Calculated properties

DFT-LDA gives Hf2ZrPd4Si4 (Immm) a computed bandgap energy of 0.00 eV. TM gives the (110) facet of Sr2RuH6 (Fm-3m) (10.6 Å thick film) a computed bandgap energy of 1.93 eV. r2SCAN+D3(BJ) gives the (110) facet of CuAsO4 (I41md) (9.0 Å thick film) a computed bandgap energy of 0.19 eV. HSE03+SOC predicts that the (010) facet of Cs2NaVO4 (P21/m) (12.3 Å thick film) has a computed bandgap energy of 4.80 eV. r2SCAN meta-GGA gives SrAgSBr (P4/nmm) a computed bandgap energy of 1.31 eV. SOGGA predicts that the (010) facet of MgCd3Te4 (Cm) (11.5 Å thick film) has a computed bandgap energy of 1.66 eV. DFT-LDA predicts that the (110) surface of Sc4PS4 (I4/m) (5.8 Å film) has a computed bandgap energy of 0.00 eV. GGA-PBEsol gives the (100) surface of AgHg2BSe4 (I-4) (8.6 Å film) a computed bandgap energy of 0.53 eV. GW (G₀W₀@PBEsol) gives the (001) facet of Bi2O2Se (C2/c) (11.5 Å thick film) a computed bandgap energy of 2.92 eV. HSE06 hybrid DFT gives a film, in (110) orientation, of SrZrPt2 (slab thickness of about 10 Å, indexed in the ordered cell, Sr atoms nearest the surface replaced with Ca) a computed bandgap energy of 0.00 eV. BLYP predicts that the (110) surface of Hf2RuRh (P4/mmm) (9.1 Å film) has a computed bandgap energy of 0.00 eV. r2SCAN meta-GGA predicts that the (10-10) surface of Ga6P5As (P31m) (17.4 Å film) has a computed bandgap energy of 1.59 eV. HSEsol+SOC predicts that the (10-10) facet of ScZrIn (P63/mmc) (17.3 Å thick film) has a computed bandgap energy of 0.00 eV. PBEsol+DMFT predicts that the (100) facet of VFePtPd (I-4m2) (5.6 Å thick film) has a computed bandgap energy of 0.00 eV. HISS predicts that the (101) surface of Y3Ru2Zn (P4/mmm) (12.9 Å film) has a computed bandgap energy of 0.00 eV. GGA-PBEsol gives a film, in (001) orientation, of ScZnIn2 (approximately 7 Å in thickness, {0001}-oriented with respect to the parent hexagonal axes) a computed bandgap energy of 0.00 eV. PBEsol+DMFT predicts that the (001) surface of MnP-type FeAs (Pnma) (8.9 Å film) (remark: not the ground state) has a computed bandgap energy of 0.00 eV. Experiment gives bulk FeAs (Pnma) a band gap of 0 eV (metallic, no gap). HSE06 hybrid DFT gives the (010) facet of Bi3SeS3 (P21/m) (5.7 Å thick film) a computed bandgap energy of 0.00 eV. LDA+U predicts that a sheet of Li2UBr6 (P-31c) (1 layer) (remark: not the ground state; doubtful) has a computed bandgap energy of 2.60 eV. GGA-PBEsol gives CsK2Li3Se3O12 (Imm2) (remark: doubtful: the cell's symmetry or starting geometry may have kept it from a lower structure) a computed bandgap energy of 4.00 eV. HSE06 hybrid DFT gives the (100) facet of NaAgN2O4 (Fdd2) (7.7 Å thick film) a computed bandgap energy of 3.78 eV. HSE06 hybrid DFT gives the (010) surface of Ti3Ru (Cmcm) (8.8 Å film) a computed bandgap energy of 0.00 eV. r2SCAN meta-GGA predicts that Mg2PdGa3 (P63/mmc) has a computed bandgap energy of 0.00 eV. HSE03 predicts that the (10-11) surface of In2Te3 (R-3c) (9.2 Å film) has a computed bandgap energy of 0.83 eV. Experimentally, bulk In2Te3 (F-43m) has a band gap of 1.2 eV.